Calculated properties

Lu4SnC2Bi in P-6m2, No. 187 was studied in r2SCAN meta-GGA, where its energy of formation equals -0.77 eV/atom.
Within MACE-MPA-0 (machine-learned potential), GeO2 in I41/amd is found to have an energy of formation of -1.73 eV/atom. As measured, GeO2 (P3121) has a formation enthalpy of -550 kJ/mol (298 K, thermochemical tables).